Simulation summary

DFT-r2SCAN predicts that the yttrium copper zinc telluride YCuZn3Te5 in P3m1 has a cell volume per atom of 28 Å³ per atom.

DFT-HSE06 gives the cesium copper oxide CsCuO2 in Cmcm a cell volume per atom of 22 Å³ per atom. Experiment gives it a volume of 21.59 Å³/atom (diffraction).